Simulation summary

SnSi4C5 in P3m1, Ge substituting for Si (site 4 of 4), 1 in 16 by PBEsol+D3(BJ) => calculated maximum gap around the Fermi energy 0.957 eV, calculated occupied-unoccupied gap 0.957 eV
rhombohedral PdAu in R-3m, Hg on the Au site, 1 in 16 by DFT-LDA => N(E) within ~0.4 eV of EF 0.599 states/eV per atom
ilmenite magnesium titanate by DFT-LDA => cell volume per atom 10 Å3/atom; vs experiment: volume 10.26 Å³/atom (diffraction)
tetragonal LaRhSi3 in I4mm, (100) facet, 8.5 Å film by DFT (r2SCAN) => N(E) within ~0.2 eV of EF 0.422 states/eV per atom